Benchmark for C26H16N6 (P-1)

Volume
- calculated, r2SCAN+rVV10: 10.47 Å³/atom
- measured: 11.52 Å³/atom (299 K, diffraction)